First-principles data

When CoB2 [No. 194] (on the lattice of RuB2) is calculated with GGA-PBEsol, the DOS near E_F (about ±0.2 eV) is 0.684 states/eV per atom.
When MgBeGe2P4 [No. 82] (+1% biaxial strain in the (110) plane) is calculated with HSE (remark: without LO-TO splitting), the highest phonon wavenumber at q = 0 (without LO–TO splitting) is 523 cm^-1.
We ran DFT-LDA on RuCuSn [No. 129] and found that its DOS near E_F (about ±0.2 eV) is 0.842 states/eV per atom.
We ran GGA-PBEsol on TiAu2Al [No. 225] and found that its compression modulus is 157 GPa.
When SrSn4 [No. 139] is calculated with r²SCAN+rVV10, the cell volume per atom is 31 A^3/atom. Measurements on SrSn4 (Cmcm) find a volume of 28.32 Å³/atom (293 K, diffraction).
We ran PET-OMAD-S (machine-learned potential) on SrRu2O6 [No. 162] (+2.25% shear strain between [1-100] and [0001]) (remark: without LO-TO splitting) and found that its highest phonon wavenumber at q = 0 (without LO–TO splitting) is 717 cm^-1. Experimentally, unstrained SrRu2O6 (layered hexagonal, Ru honeycomb, P-31m) has a highest zone-centre phonon of 632.5 cm⁻¹ (powder, 300 K, polarized Raman).
We ran GFN1-xTB (tight binding) on In4NAs3 [No. 156] (at 6 GPa) and found that its cell volume per atom is 23 A^3/atom.
When Be2Zn2Se3Te [No. 160] is calculated with GGA-PBEsol, the calculated minimum direct band gap is 0.952 eV.
We ran HSE on Ba2GeAl [No. 160] and found that its cell volume per atom is 39 A^3/atom.
We ran GGA-PBEsol on In4AlAs5 [No. 160] and found that its frequency of the lowest Γ-point optical mode (negative values denote imaginary frequencies) is 31.66 cm^-1.
When CaVZnF6 [No. 149] (+2.4% biaxial strain in the (0001) plane) is calculated with LDA+U, the net magnetic moment μ is 0.3 μB/atom.
When LaPdSi [No. 109] is calculated with MS1, the calculated bandgap is 0.0 eV.
When SnSTe [No. 12] (-0.8% biaxial strain in the (100) plane) is calculated with rVV10, the frequency of the lowest Γ-point optical mode (negative values denote imaginary frequencies) is 50.32 cm^-1.
We ran PET-OMat-S (machine-learned potential) on hexagonal PtSn (+1.5% biaxial strain in the (0001) plane) and found that its frequency of the lowest Γ-point optical mode (negative values denote imaginary frequencies) is 68.61 cm^-1.
When LaPt4Pd [P-6m2] is calculated with r²SCAN, the ρλ along the c-axis is 8.491 10⁻¹⁶ Ω m².
When K6O2S [No. 162] (at 3 GPa) is calculated with PET-OMat-S (machine-learned potential), the frequency of the lowest Γ-point optical mode (negative values denote imaginary frequencies) is -43.04 cm^-1.